Q: What does MACE-MPA-0+D3(BJ) (machine-learned potential) give for NaMnAs (#129)?
A: The volume is 17.8 Å³ per atom.
Experimentally, it has a volume of 20.87 Å³/atom (diffraction).